First-principles data

formula; symmetry; case; method; remark; result; expt.
MoTa₂W₃; Cmm2; -; optPBE-vdW; -; density of states within about 0.2 eV of the Fermi energy 0.540 states/eV per atom; -
Na₂SrPbCl₆; R3; -; r²SCAN; -; "lattice constant a 7.203 Å; lattice parameter c 19.08 Å; volumetric mass density 3.216 g/cm³; average nearest-neighbor distance ⟨dNN⟩ 2.787 Å; minimum first-shell coordination distance d_min of Sr 2.889 Å; distance from Sr to its farthest first-shell neighbor 2.927 Å"; -
2H-ScCuO2; P63/mmc; -; GGA-PBEsol; doubtful: two programs disagree under PBEsol; "lattice thermal conductivity at room temperature, averaged over x, y and z 18.96 W/m·K; κL perpendicular to c at room temperature 16.68 W/m·K; c-axis component of the lattice thermal conductivity tensor at room temperature 23.52 W/m·K; lattice thermal conductivity (κxx + κyy + κzz)/3 at room temperature with one isotope per element 19.35 W/m·K"; -
Y₃Ir₂Au; P4/mmm; -; r²SCAN; -; cell volume per atom 21.0 Å³ per atom; -
Zr₃Ga; P6₃/mmc; -; HSE06; -; "density of states within about 0.2 eV of the Fermi energy 0.665 states/eV per atom; Voigt–Reuss–Hill shear modulus 50.57 GPa; Young's modulus E in the Hill approximation 130.6 GPa; stiffness matrix element C11 160.6 GPa; stiffness matrix element C12 87.11 GPa; stiffness matrix element C13 60.29 GPa"; -
MgHgS₂; R3̄m; -; r2SCAN+D3(BJ); -; static relative permittivity 8.0; -
LaTaO4; Cmc21; -3.6% biaxial strain in the (010) plane; GGA-PBEsol; -; "E_strained − E_unstrained 45.21 meV atom⁻¹; ⟨σ∥⟩ (tension positive) -15.25 GPa"; -
PRhF₆; R3̄; -; PBEsol+DMFT; -; "max. long-lived d moment (PM state) 1.963 μB; highest instantaneous on-site magnetic moment of the d electrons 1.975 μB"; -
LaCuSb; P63/mmc; -; GGA-PBEsol; -; enthalpy of formation -0.80 eV/atom; -
MgCd₂Zn₃Se₆; P3m1; -; r²SCAN; -; "lowest ω_opt(Γ) (< 0 if imaginary) 25.44 1/cm; lattice thermal conductivity at room temperature, averaged over x, y and z 5.697 W/m·K; κL perpendicular to c at room temperature 6.472 W/m·K; lattice thermal conductivity (κxx + κyy + κzz)/3 at room temperature with one isotope per element 5.891 W/m·K"; -
B₂AsSb; R3m; (0001) in-plane biaxial strain of +0.8%; HSE06; -; calculated band gap 1.33 eV; -
wolframite-type NiWO₄; -; -; HSE06; not the ground state; "lattice constant a 4.614 Å; b-axis length 5.675 Å; lattice parameter c 4.903 Å; volumetric mass density 7.930 g/cm³; average nearest-neighbor distance ⟨dNN⟩ 1.868 Å; conventional unit cell angle β 89.99 deg"; a = 4.599, b = 5.661, c = 4.907 Å (powder, on the paper's own axes)
Mg₂CdZnSe₄; R3m; -; PBEsol+D3(BJ); -; cell volume per atom 24.9 Å³ per atom; -
Li6Cl2IBr3; P1; -; GGA-PBEsol; -; enthalpy of formation -1.67 eV/atom; -
Y₆InAgZn₄; I4/mmm; -; r²SCAN; -; "volumetric mass density 5.979 g/cm³; average nearest-neighbor distance ⟨dNN⟩ 3.104 Å; lattice constant a 5.097 Å; lattice parameter c 21.76 Å; mean Ag–neighbor distance (8 nearest neighbors) 3.201 Å; mean In–neighbor distance (8 nearest neighbors) 3.201 Å"; -
CsCl-type PdCu; -; (111) in-plane biaxial strain of -0.5%; LDA; -; cell volume per atom 12.6 Å³ per atom; unstrained PdCu (Pm-3m): volume 13.34 Å³/atom (diffraction)
Ta₂NbOs₃Rh₆; C2/m; -; LAK; doubtful: it includes the strain energy of another functional's geometry; enthalpy of formation -0.37 eV/atom; -
AgLa; Pm3̄m; -; r²SCAN; -; calculated band gap 0.00 eV; band gap 0 eV (a metal, no gap)
Mg₆ZrSn; Amm2; -; GAM; -; enthalpy of formation -0.02 eV/atom; -
Li₂GeSe₃; Imm2; (001) in-plane biaxial strain of +2%; HSE06; -; calculated band gap 1.53 eV; -
solid hydrogen peroxide (HO); P41212; at 8 GPa; rVV10; -; lowest ω_opt(Γ) (< 0 if imaginary) 133.2 1/cm; -
MgTiNi₂; Fm3̄m; in the MgZrNi₂ lattice; LDA (VWN); -; "density of states within about 0.2 eV of the Fermi energy 0.918 states/eV per atom; mean Fermi velocity ⟨vF⟩ 3.615 10⁵ m/s; largest on-site spin moment 0.000 μB"; -
K₂HfF₄Cl₂; C2/m; -; r²SCAN; -; "orientationally averaged electronic relative permittivity εr,∞ 2.312; long-wavelength refractive index n∞ averaged over polarisation directions 1.520"; -
ScTiN₂; R3̄m; -; HSE06; -; lowest ω_opt(Γ) (< 0 if imaginary) 231.3 1/cm; -